First-principles data

Formula; Space group; Case; measured; Method; Remark; Result
ZrNbO4 (zirconium niobium oxide); P2_1; -; -; MACE-MPA-0 (machine-learned potential); -; bulk modulus 163 GPa
W8CoNiSi2 (tungsten cobalt nickel silicide); P422; -1.5% (001) biaxial strain; -; MACE-MPA-0 (machine-learned potential); -; "ΔE vs. the undeformed cell 10.60 meV atom⁻¹; mean biaxial stress (tension positive) -8.133 GPa"
Cd4 Fe2 Se3 Te3; Pm; -; -; DFT (PBE); -; maximum atom-resolved spin moment 3.333 Bohr magnetons
Ge2 Se1 Te1; R-3m; -; -; PET-MAD-S 1.6 (machine-learned potential); -; formation energy -0.1 eV atom⁻¹
rutile (titanium dioxide); -; -; band gap = 3.1 eV (rutile, bulk); DFT-LDA; -; theoretical bandgap energy 1.8 eV
hcp copper; -; uniaxial [11-20] strain of +2%; -; DFT (PBE); -; lowest optical-branch frequency at the BZ center (negative for an imaginary mode) 102.0 1/cm
rock-salt gallium nitride; -; -; GaN (P63mc): formation enthalpy = -37.7 kcal/mol (N2 equilibrium pressure); DFT (PBE); -; formation energy 0.0 eV atom⁻¹
Zn2SeTe; P3m1; -2% biaxial strain in the (10-10) plane; -; DFT-LDA; doubtful: the gap is so narrow that the bands may be inverted; m_h* (harmonic average over directions) 0.155 m_e
TiVO4 (titanium vanadium oxide); I-4m2; -; -; DFT (PBE); -; "density of states within about 0.2 eV of the Fermi energy 0.500 states/eV per atom; spin polarisation of the electronic states near the Fermi level 94.13 %; maximum atom-resolved spin moment 0.954 Bohr magnetons"
Lu2ScTiO6 (lutetium scandium titanium oxide); I4/m; -; -; DFT (PBE); -; theoretical bandgap energy 0.0 eV
TaVO5 (tantalum vanadium oxide); Pm; -; -; DFT (PBE); -; formation energy -2.5 eV atom⁻¹
TiNbW2S4Se4; P-6m2; -; -; r2SCAN+rVV10; -; mean atomic volume 20 Å^3/atom
w-BN; P63mc; -; -; DFT (PBE); doubtful: it includes the strain energy of another functional's geometry; energy per atom referenced to the Fmm2 structure 68.39 meV atom⁻¹
Pb3HfZr2O9 (lead hafnium zirconium oxide); Cmmm; -; -; WC; -; formation energy -2.6 eV atom⁻¹
Ta2MoC3 (tantalum molybdenum carbide); P-3m1; -; -; DFT (PBE); -; density of states within about 0.2 eV of the Fermi energy 0.422 states/eV per atom
ThCr2Si2-type SrPd2Sb2; -; +1.5% biaxial strain parallel to (001), zero out-of-plane strain; -; PET-MAD-S 1.6 (machine-learned potential); -; "ΔE vs. the undeformed cell 4.771 meV atom⁻¹; mean biaxial stress (tension positive) 2.083 GPa"
silver antimony sulfide (AgSbS2); R-3m; -; AgSbS2 (C2/c): volume = 23.17 Å³/atom (diffraction); DFT (PBE); -; mean atomic volume 22 Å^3/atom
Ge1 Pb1 Sn2; P-4m2; -; -; PET-MAD-S 1.6 (machine-learned potential); without LO-TO splitting; highest-frequency Γ mode without LO–TO splitting 210 1/cm
GeSiO4; Cmmm; -; -; PET-MAD-S 1.6 (machine-learned potential); without LO-TO splitting; highest-frequency Γ mode without LO–TO splitting 888 1/cm
NaFeNb2O6 (sodium iron niobium oxide); P4/mmm; pressurized to 10 GPa; -; DFT (PBE); -; relative volume variation -4.732 %
Ni4Sn3Si (nickel tin silicide); Pm; +1.5% (010) biaxial strain; -; r2SCAN meta-GGA; -; mean atomic volume 16 Å^3/atom
S1 Se3 W2; -; isolated sheet, in-plane strain: +1.2%, biaxial; -; HSE06@PBE; -; theoretical direct band gap 2.003 eV
WMoTe4 (tungsten molybdenum telluride); -; isolated sheet, in-plane strain: +2.4%, biaxial; -; DFT (PBEsol); -; "m_h* (harmonic average over directions) 0.488 m_e; ΔE vs. the undeformed cell 12.87 meV atom⁻¹; average in-plane stress σ_2D (+ tensile, − compressive) 2.448 N/m"
ZrTiVN3 (zirconium titanium vanadium nitride); P3m1; uniaxially strained by +1.6% along [1-100], zero transverse strain; -; MS2; -; density of states within about 0.2 eV of the Fermi energy 0.513 states/eV per atom
Sr14Fe3As12 (strontium iron arsenide); R3; -; -; DFT (PBE); -; "length of lattice vector a 13.01 angstrom; c lattice constant 17.34 angstrom"
cubic gallium antimonide; -; +2% (001) biaxial strain; -; DFT (PBE); -; lowest optical-branch frequency at the BZ center (negative for an imaginary mode) 207.7 1/cm
KLuSn2O6 (potassium lutetium tin oxide); P4/mmm; -; -; PW91; -; theoretical direct band gap 2.205 eV
Mo1 S2 Se2 Sn1; P2/m; -; -; MS2; -; density of states within about 0.2 eV of the Fermi energy 0.544 states/eV per atom
GaAlO3 (gallium aluminum oxide); Pmn2_1; +1% (001) biaxial strain; -; DFT (PBEsol); -; mean atomic volume 14 Å^3/atom
Hg3 S5 Se1 Zn3; P3m1; -; -; DFT (PBEsol); doubtful: the gap is so narrow that the bands may be inverted; m_h* (harmonic average over directions) 0.123 m_e
KCdSb (potassium cadmium antimonide); P4/nmm; -; -; PET-OMat-S (machine-learned potential); without LO-TO splitting; highest-frequency Γ mode without LO–TO splitting 134 1/cm
ZnIn2Te4; I-4; at 3 GPa; -; DFT (PBEsol); -; relative volume variation -7.787 %